Calculated properties

Calculations on Ca2Ni3CuSiGe in P3m1 with AM05 yield a density of electronic states g(E) within roughly 0.2 eV on either side of the Fermi level of 0.516 states/eV per atom.
With HSE06, we obtain for YTiPt6 in P4/mmm a density of electronic states g(E) within roughly 0.2 eV on either side of the Fermi level of 0.337 states/eV per atom.
Calculations on Ca2MgSi2S7 in P-42_1m with DD-PBE0 yield an absorption edge at α = 10 μm⁻¹ of 5.481 eV, a spectral reflectance at 589 nm of 12.77 %, a 589 nm refractive index of 2.112, a k at 589 nm of 0.000, a 193 nm refractive index of 3.086 and a k at 193 nm of 0.800.
With LAK, we obtain for O1-NiO2 in P-3m1 (-3% uniaxial strain along [0001]) a calculated energy gap of 1.6 eV.
With LAK, we obtain for ScAgSe2 in R-3m an average volume per atom of 23 Å^3/atom.
Calculations on Zr2VCo2Cu in P1 with r2SCAN yield an E_form of -0.1 eV/atom.
Calculations on Si5Ge4Sn in Imm2 (under uniaxial strain of +2.4% in the [001] direction) with r2SCAN yield an average volume per atom of 23 Å^3/atom.
With PET-OMat-S (machine-learned potential), we obtain for TaPtSi in F-43m a ΔE (vs. Pnma phase) of 386.6 meV atom⁻¹.
With r2SCAN, we obtain for Mg3BN3 in P4/mmm (+0.75% (100) biaxial strain) an average volume per atom of 11 Å^3/atom. Measurements on unstrained Mg3BN3 (P63/mmc) find a volume of 12.46 Å³/atom (diffraction).
With rSCAN, we obtain for TlHBr2 in I4/mcm a calculated energy gap of 3.0 eV.
Calculations on C6H10Cl4N4Ni in P-1 with rVV10 yield a shear modulus (VRH average) of 6.30 GPa, an E_VRH of 16.60 GPa and a ν_VRH of 0.318.
With PBEsol+D3(BJ), we obtain for Ga2TeS in R3m (-3% uniaxial strain along [1-100]) a strain energy per atom of 5.736 meV atom⁻¹ and a uniaxial stress (tension positive) of -2.459 GPa.
Calculations on FeCo4Ni2 in R3m (-1.5% (0001) biaxial strain) with PBEsol yield a magnetic moment per atom of 1.4 Bohr magnetons per atom.
With HSE06, we obtain for Pb4CdS2Se3 in R3m a calculated smallest valence-to-conduction band gap at the same k-point of 0.900 eV.
With EAM (force field), we obtain for Co3Pt2Cu in C2/m a shear modulus (VRH average) of 54.53 GPa, an E_VRH of 149.5 GPa, a ν_VRH of 0.371, an isotropic aggregate V_P of 4.311 km/s, a polycrystalline transverse sound velocity of 1.952 km/s and a θ_D from elastic constants of 284.7 K.
Calculations on CaReF6 in R-3m with PBEsol yield an E_form of -2.6 eV/atom.
Calculations on V2CrGaO6 in R3 with LDA yield a magnetic moment per atom of 0.1 Bohr magnetons per atom.
Calculations on AgF2H in R-3m (P = 8 GPa) with LDA yield an average volume per atom of 10 Å^3/atom.
Calculations on In2AgAu3Sn3 in P3m1 (on the lattice of In2CuAu3Sn3) with vdW-DF3-opt2 (remark: doubtful) yield a density of electronic states g(E) within roughly 0.2 eV on either side of the Fermi level of 0.295 states/eV per atom.
Calculations on ZrPdPtTl in F-43m with OFR2 yield a calculated energy gap of 0.0 eV.
With PET-MAD-S 1.6 (machine-learned potential), we obtain for Nb2VNi in Ama2 (under uniaxial strain of -1.6% in the [010] direction) a strain energy per atom of 1.771 meV atom⁻¹ and a uniaxial stress (tension positive) of -2.408 GPa.
With PBEsol, we obtain for C10H12Cl2CuN4O2 in P-1 a magnetic moment per atom of 0.0 Bohr magnetons per atom.
Calculations on CeNi in Cmcm (+1% uniaxial strain along [010]) with r2SCAN yield a unit-cell parameter a of 3.524 Å, a cell parameter along the b axis of 11.00 Å, a lattice parameter c of 4.151 Å, a density of 8.205 g/cc, a mean NN distance of 2.752 Å and a minimum first-shell coordination distance d_min of Ce of 2.788 Å. Experiment gives CeNi (Cmcm) a = 3.77, b = 10.46, c = 4.37 Å (295 K, on the paper's own axes).
Calculations on Ta4Ru2NiPdSn4 in I-4 with r²SCAN+rVV10 yield a hole effective mass m_h* harmonically averaged over directions of 0.548 m_0.
Calculations on Cu3Se2 in R32 (biaxially strained by +3.6% in the (0001) plane, cell otherwise fixed) with HSE12s yield a density of electronic states g(E) within roughly 0.2 eV on either side of the Fermi level of 0.608 states/eV per atom.
With r2SCAN, we obtain for YMnC2 in Cmcm (++−− spin pattern) a density of electronic states g(E) within roughly 0.4 eV on either side of the Fermi level of 0.342 states/eV per atom and a maximum atom-resolved spin moment of 1.878 μ_B.
With r²SCAN+D3(BJ), we obtain for NbSeBr2 in C2 an E_form of -1.0 eV/atom.
With SevenNet-l3i5 (machine-learned potential), we obtain for KRbNaHoF6 in P4/nmm a shear modulus (VRH average) of 12.54 GPa, an E_VRH of 33.19 GPa, a largest normal-mode wavenumber at the simulation cell's Brillouin-zone center of 542.3 cm-1, an energy relative to the F-43m ordering of 53.27 meV atom⁻¹ and a ν_VRH of 0.324.
With SevenNet-l3i5 (machine-learned potential), we obtain for Ni2AgSn in Ama2 a shear modulus (VRH average) of 29.63 GPa, an E_VRH of 82.19 GPa, a ν_VRH of 0.387, an isotropic aggregate V_P of 4.115 km/s, a polycrystalline transverse sound velocity of 1.767 km/s and a θ_D from elastic constants of 240.8 K.
Calculations on CaLi4P2 in R-3m with PBEsol yield a unit-cell parameter a of 4.191 Å, a lattice parameter c of 22.30 Å, a density of 1.906 g/cc and a mean NN distance of 2.544 Å.
With OFR2, we obtain for Zr6GeSb in Pm-3 (using the Nb6GeSb cell parameters) a calculated energy gap of 0.0 eV.
With HSE06, we obtain for Li2InBS4 in I-4 a calculated energy gap of 4.2 eV.